DFT results

compound & space group & system & measured & method & result \\
\hline
AlN & - & cell parameters taken from GaN & unstrained AlN (P63mc): shear modulus 130.8 GPa, C11 410.5 GPa (single crystal, ultrasonic pulse-echo); unstrained AlN (hexagonal, P63mc): Young's modulus 350 GPa (ceramic, approximate); unstrained AlN (wurtzite, P63mc): C12 148.4 GPa, C13 100 GPa (300 K), C33 395 GPa & PET-OMAD-S (machine-learned potential) & shear modulus (Hill average) 112.6 GPa; Young's modulus (Hill average) 266.6 GPa; elastic constant C11 311.2 GPa; elastic constant C12 78.89 GPa; elastic constant C13 48.04 GPa; elastic constant C33 294.1 GPa \\
Ru2PtNiSi4 & No. 6 & - & - & SevenNet-0 (machine-learned potential) & shear modulus (Hill average) 53.29 GPa; Young's modulus (Hill average) 144.0 GPa; Poisson's ratio (Hill average) 0.351; longitudinal speed of sound in a polycrystal 5.203 km/s; transverse speed of sound in a polycrystal 2.495 km/s; elastic Debye temperature 348.4 K \\
VTaCSi & No. 160 & - & - & SevenNet-l3i5 (machine-learned potential) & shear modulus (Hill average) 63.13 GPa; Young's modulus (Hill average) 170.5 GPa; elastic constant C11 246.2 GPa; elastic constant C12 117.5 GPa; elastic constant C13 180.2 GPa; elastic constant C33 338.4 GPa \\
V6PN2 & No. 149 & - & - & PET-OMAD-S (machine-learned potential) & shear modulus (Hill average) 98.47 GPa; Young's modulus (Hill average) 257.4 GPa; elastic constant C11 327.2 GPa; elastic constant C12 157.4 GPa; elastic constant C13 170.8 GPa; elastic constant C33 351.9 GPa \\
Fe3Co2Ni7 & Amm2 & - & - & MEAM (force field) & shear modulus (Hill average) 90.72 GPa; Young's modulus (Hill average) 235.3 GPa \\
Ta2CAl & No. 166 & - & Ta2CAl (211 MAX phase, P63/mmc): shear modulus 121 GPa, Young's modulus 292 GPa & PET-MAD-S 1.6 (machine-learned potential) & shear modulus (Hill average) 102.7 GPa; Young's modulus (Hill average) 253.1 GPa; elastic constant C11 314.5 GPa; elastic constant C12 89.41 GPa; elastic constant C13 95.96 GPa; elastic constant C33 236.6 GPa \\
ZnCdHgSe3 & P3m1 & - & - & PET-OMat-S (machine-learned potential) & shear modulus (Hill average) 17.54 GPa; Young's modulus (Hill average) 46.67 GPa; elastic constant C11 71.38 GPa; elastic constant C12 32.27 GPa; elastic constant C13 30.72 GPa; elastic constant C33 83.75 GPa \\
ordered Hf0.5Zr0.5O2 & No. 119 & - & - & GGA-PBEsol & shear modulus (Hill average) 43.69 GPa; Young's modulus (Hill average) 121.8 GPa; elastic constant C11 356.1 GPa; elastic constant C12 107.6 GPa; elastic constant C13 145.9 GPa \\
bromargyrite (AgBr) & - & - & shear modulus 8.89 GPa (rock salt, 298 K, Hill average of single-crystal constants, ultrasonic pulse), Young's modulus 24.7 GPa, C11 56.1 GPa (NaCl type, single crystal, 300 K, adiabatic), C12 32.8 GPa (rock salt, single crystal), C44 7.2 GPa (bromyrite, single crystal, 299 K) & r²SCAN & shear modulus (Hill average) 10.01 GPa; Young's modulus (Hill average) 27.99 GPa; elastic constant C11 66.69 GPa; elastic constant C12 35.58 GPa; elastic constant C44 7.40 GPa \\
RbCl & No. 225 & cell parameters taken from KCl & unstrained RbCl (cubic, Fm-3m): Young's modulus 21 GPa (polycrystal, 293 K); unstrained RbCl (rock salt, Fm-3m): shear modulus 7.69 GPa (300 K, Hill average of single-crystal elastic constants, resonance), Poisson's ratio 0.299 (298 K, Hill average from single-crystal stiffnesses, ultrasonic pulse) & PET-OMat-S (machine-learned potential) & shear modulus (Hill average) 9.50 GPa; Young's modulus (Hill average) 25.67 GPa; elastic constant C11 66.37 GPa; elastic constant C12 9.70 GPa; elastic constant C44 3.59 GPa; Poisson's ratio (Hill average) 0.350 \\
HfO2 & No. 137 & - & HfO2 (P21/c): shear modulus 109.2 GPa (powder, sonic resonance at room temperature); HfO2 (monoclinic, P21/c): Young's modulus 240 GPa (298 K) & GGA-PBEsol & shear modulus (Hill average) 77.95 GPa; Young's modulus (Hill average) 207.8 GPa; elastic constant C11 402.3 GPa; elastic constant C12 244.9 GPa; elastic constant C13 70.80 GPa \\
CdHgSSe & No. 156 & - & - & MACE-MPA-0 (machine-learned potential) & shear modulus (Hill average) 13.74 GPa; Young's modulus (Hill average) 37.29 GPa; elastic constant C11 60.85 GPa; elastic constant C12 35.41 GPa; elastic constant C13 29.98 GPa; elastic constant C33 79.32 GPa \\
SnPb3C2Ge2 & P3m1 & - & - & PET-OMat-S (machine-learned potential) & shear modulus (Hill average) 25.02 GPa; Young's modulus (Hill average) 64.11 GPa; elastic constant C11 75.25 GPa; elastic constant C12 30.94 GPa; elastic constant C13 32.31 GPa; elastic constant C33 102.0 GPa \\
LiNbO3-type MgSiO3 & - & - & MgSiO3 (bridgmanite, Pnma): shear modulus 184.2 GPa; MgSiO3 (phase not stated): Young's modulus 90 GPa (ceramic) & rigid-ion Morse (force field) & shear modulus (Hill average) 93.34 GPa; Young's modulus (Hill average) 243.6 GPa; elastic constant C11 423.3 GPa; elastic constant C12 174.7 GPa; elastic constant C13 97.70 GPa; elastic constant C33 324.2 GPa \\
PbGeSi2O8 & No. 5 & - & - & SevenNet-l3i5+D3(BJ) (machine-learned potential) & shear modulus (Hill average) 18.49 GPa; Young's modulus (Hill average) 42.57 GPa; Poisson's ratio (Hill average) 0.151; longitudinal speed of sound in a polycrystal 3.229 km/s; transverse speed of sound in a polycrystal 2.070 km/s; elastic Debye temperature 275.2 K \\
RhCu & P-6m2 & - & - & SevenNet-l3i5 (machine-learned potential) & shear modulus (Hill average) 61.00 GPa; Young's modulus (Hill average) 165.9 GPa; elastic constant C11 306.1 GPa; elastic constant C12 179.7 GPa; elastic constant C13 127.7 GPa; elastic constant C33 302.9 GPa \\